Calculated properties

CdHg₂SeTe₂ [C2], substitutional indium on the mercury site (next to 2 Se and 2 Te), on 1 of 10 sublattice sites / LDA / calculated highest occupied to lowest unoccupied eigenvalue gap: 0.000 eV
Ag₅Al₄(100) [I4/mmm], 8.7 Å thick film / r²SCAN / γ_surf: 1.05 J m-2
Lu₂S₂Te(010) [Immm], 5.2 Å thick film / HSE / calculated E_gap: 3.32 eV
TiTa2Ge6 [C222], (001) surface, 20.2 Å film / GGA-PBEsol / calculated E_gap: 0.00 eV
WPd3Cu2 [P4/mmm], V substituting for W, 1 in 4 / LDA / density of states N(E) averaged over approximately E_F ± 0.4 eV: 0.707 states/eV per atom
alpha-TiCr₂ / r²SCAN+rVV10 / density of states N(E) averaged over approximately E_F ± 0.4 eV: 0.597 states/eV per atom
Ta₂W₃C₅ [P6̄m2] / HSE / density of states N(E) averaged over approximately E_F ± 0.4 eV: 0.324 states/eV per atom
Mn₂Ir, (010)-oriented film, slab thickness of about 7 Å / GGA-PBEsol (remark: not the ground state; doubtful) / length of lattice vector a: 5.120 angstrom / length of lattice vector b: 7.828 angstrom / average nearest-neighbor distance: 2.449 angstrom / distance between the outermost atomic planes: 5.920 angstrom
SrTa2O6 [Pnma], Br substituting for O (site 2 of 4), 1 in 24 / DD-r²SCANH (remark: doubtful: the k-mesh, or the interpolation on it, may be too coarse) / calculated largest spacing between adjacent energy levels near the Fermi level: 3.822 eV / calculated highest occupied to lowest unoccupied eigenvalue gap: 0.679 eV [experiment: undoped SrTa2O6 (orthorhombic, Pnma): band gap 4.4 eV]
PtO2 [Pa-3] / HSE / calculated E_gap: 1.20 eV [experiment: PtO2 (P-3m1): band gap 1.8 eV (nanostructure, quoted from Jin et al.)]
yttrium monoaluminate (YAlO₃) [Pnma], substitutional germanium on the oxygen site (5-fold site), on 1 of 24 sublattice sites / GGA-PBEsol / substitutional energy: 12.23 eV
Y₅HfN₆(010) [C2/m], 5.1 Å thick film / r²SCAN / γ_surf: 2.48 J m-2